First-principles data

At the HSE06 level, the (11-20) surface plane of AlGaInAs3 (P3m1, trigonal) (6.2 Å thick film) shows a theoretical minimum direct band gap of 1.294 eV.

At the HSEsol level, an isolated sheet of ordered In0.5Ga0.5Se (P6_3mc, hexagonal) (3 ML) (remark: doubtful) shows an E_vac − E_CBM of 4.21 eV.

At the r2SCAN+SOC level, the (110) surface plane of NaLuSSe (I4_1md, tetragonal) (11.9 Å thick film) (remark: doubtful: it includes the strain energy of another functional's geometry) shows an E_surf of 0.73 J m⁻².

According to revPBE, Si2Ge5C (P-42m, tetragonal) has an electronic DOS in a window of about ±0.4 eV centered on the Fermi energy of 0.099 states/eV per atom.

At the PET-MAD-S 1.6 (machine-learned potential) level, the (11-20) surface plane of VNb2HfC4 (R3m, rhombohedral) (7.9 Å thick film) shows an E_surf of 3.49 J m⁻².

According to r²SCAN, the (010) surface plane of HgCd2STe2 (Imm2, orthorhombic) (4.5 Å thick film) has an E_surf of 0.23 J m⁻².

At the PBEsol level, As substituting for S (site 1 of 6) in CdZn5S6 (P3m1) (1 in 18) shows an a-axis lattice constant of 3.831 Å, a unit cell dimension c of 19.09 Å, an average nearest-neighbor distance at the 4-coordinate dopant site of 2.431 Å and a lattice volume change on a per-atom basis of 0.591 %.

At the r²SCAN level, the neutral point defect Zn_Ge in chalcopyrite zinc germanium phosphide (I-42d, tetragonal) (relative to the pure elements, supercell of 32 atoms) shows an E_f of 1.11 eV.

At the AM05 level, RuFeBi2O6 (R3, rhombohedral) shows an electronic DOS in a window of about ±0.4 eV centered on the Fermi energy of 0.699 states/eV per atom, a spin polarization near EF of -0.77 % and a maximum local spin moment of 3.458 Bohr magnetons.

According to vdW-DF-C09, ordered CdSe0.25Te0.75 (R3m, rhombohedral) has a theoretical Eg of 0.25 eV.

At the PBE level, the neutral point defect Vac_Al (site 3 of 4) in Al2InN3 (P3m1, trigonal) (relative to the pure elements, supercell of 36 atoms) (remark: doubtful: it includes the strain energy of another functional's geometry) shows an E_f of 8.13 eV.

According to PBEsol, AlGa3In2N6 (P3m1, trigonal) has a B0 of 166 GPa.

According to vdW-DF, the (10-10) surface of lonsdaleite (C) (P63/mmc) (13.1 Å film, hydrogen-capped) has an ionization potential (IP) of 3.36 eV.

According to PBEsol, the (100) surface of BaAgNiP2 (I-4m2) (4.1 Å film) has an E_surf of 0.68 J m⁻².

At the revPBE level, CsRbBrI (I4/mmm) shows a theoretical Eg of 3.49 eV.

According to PBE+D3(BJ), the point defect P_Se (site 3 of 5) in Pt3TeSe5 (P3m1, trigonal) (1 out of 20) has an electronic DOS in a window of about ±0.4 eV centered on the Fermi energy of 0.293 states/eV per atom.

At the PBEsol+D3 level, an isolated sheet of ordered GaTe0.5Se0.5 (P-3m1, trigonal) (layer number N = 1) shows an energy of cleavage of 0.33 J m⁻².

At the PBEsol level, RuCo3Al4 (P4/mmm) shows an a-axis lattice constant of 2.874 Å, a unit cell dimension c of 11.48 Å, a crystallographic density Dx of 6.752 g/cc, an average nearest-neighbor distance ⟨dNN⟩ of 2.477 Å and a minimum interatomic distance of 2.458 Å.

At the r²SCAN level, the (0001) surface of hcp Cu (P63/mmc) (12.3 Å film) shows a vacuum work function of 4.86 eV. Experimentally, Cu (Fm-3m) has a work function of 4.7 eV (approximate value, photoelectric).

At the PBEsol level, the neutral point defect Vac_O (next to 1 Ge) in Hf2GeSiO8 (I-4, tetragonal) (24-site supercell) shows a maximum change in position of a host atom of 0.345 Å.

At the PBE level, zinc blende aluminum phosphide (F-43m, cubic) shows a V/N of 20.9 Å3/atom.

According to HSE06@PBE, the (11-20) surface plane of ZnCdMgTe3 (P3m1, trigonal) (4.5 Å thick film) has an E_vac − E_CBM of 3.02 eV.

At the PBE level, the neutral point defect Si_Ge in ordered Ge0.125Si0.875 (P-43m, cubic) (32-atom host supercell, Ge-rich regime) shows an E_f of -0.09 eV.

According to PBE+D2, β-zirconium nitride chloride has a theoretical Eg of 1.76 eV. Experiment gives it a band gap of 2.5 eV.